{"formula": "Pt5CdP", "sg": "P4/mmm", "case": "neutral Cd-on-P antisite defect, 28-atom supercell", "xc": "r2SCAN+SOC", "density of states within about 0.4 eV of the Fermi level [states/eV per atom]": 0.563}
{"formula": "Mo3ReS4Se4", "sg": "Pmm2", "xc": "HSE06+D3(BJ)", "density of states within about 0.4 eV of the Fermi level [states/eV per atom]": 0.176}
{"formula": "SrRh6SiAs3", "sg": "P-6m2", "case": "neutral Si-on-As antisite, 33-atom cell, from the pure elements", "xc": "DFT (PBEsol)", "defect formation energy [eV]": -0.57}
{"formula": "Ga4NP2As", "sg": "Pm", "case": "neutral P vacancy (site 1 of 2), 32-atom simulation cell, with respect to the elemental phases", "xc": "DFT (PBEsol)", "remark": "doubtful: it includes the strain energy of another functional's geometry", "defect formation energy [eV]": 2.42}
{"formula": "Pd6CuAg3Sb2", "sg": "Cm", "xc": "DFT (PBEsol)", "mean distance from Ag to its 12 nearest neighbours [Å]": 2.825, "mean distance from Cu to its 12 nearest neighbours [Å]": 2.794}
{"formula": "BaPd8P2", "sg": "C2/m", "case": "neutral Pd vacancy (site 3 of 4), 33-atom supercell", "xc": "EV93", "density of states within about 0.4 eV of the Fermi level [states/eV per atom]": 0.436}
{"formula": "(100) La3Ni surface", "sg": "Pnma", "case": "slab thickness = 7.0 Å", "xc": "AM05", "density of states within about 0.2 eV of the Fermi level [states/eV per atom]": 1.247}
{"formula": "K2CdSbH", "sg": "P21/m", "xc": "DFT (PBEsol)", "volume [Å³ per atom]": 28.1}
{"formula": "Zr2VMo2Ir", "sg": "Cmcm", "xc": "vdW-DF-C09", "density of states within about 0.4 eV of the Fermi level [states/eV per atom]": 0.852}
{"formula": "Lu2Si2O7", "sg": "P21/m", "case": "neutral O vacancy (site 3 of 5), 44-atom cell", "xc": "HISS", "theoretical widest gap near the Fermi level [eV]": 6.194, "theoretical gap between filled and empty levels [eV]": 6.194, "experiment": "undoped Lu2Si2O7 (C2/m): optical gap = 7.15 eV (10 K, exciton peak in synchrotron VUV luminescence excitation)"}
{"formula": "(100) HfRh2Al5 surface", "sg": "I4/mmm", "case": "slab thickness = 6.1 Å", "xc": "DFT (PBEsol)", "density of states within about 0.2 eV of the Fermi level [states/eV per atom]": 0.664}
{"formula": "Bi3Se3O", "sg": "P63/m", "case": "(0001) surface, 6.0 Å film", "xc": "r2SCAN+rVV10", "density of states within about 0.2 eV of the Fermi level [states/eV per atom]": 0.464}
{"formula": "SrRh2Sn2", "sg": "P4/nmm", "xc": "DFT (PBEsol)", "bulk modulus [GPa]": 102}
{"formula": "(010) La8CuSn2 surface", "sg": "P-1", "case": "slab thickness = 6.4 Å", "xc": "hybrid DFT (HSE06)", "density of states within about 0.2 eV of the Fermi level [states/eV per atom]": 0.518}
{"formula": "(010) K2CdO2 surface", "sg": "Pbcn", "case": "slab thickness = 9.2 Å", "xc": "HISS", "electron affinity [eV]": 1.72}
{"formula": "(010) CuCdGaS3 surface", "sg": "Cm", "case": "slab thickness = 5.7 Å", "xc": "DFT (PBEsol)", "surface energy [J/m²]": 0.49}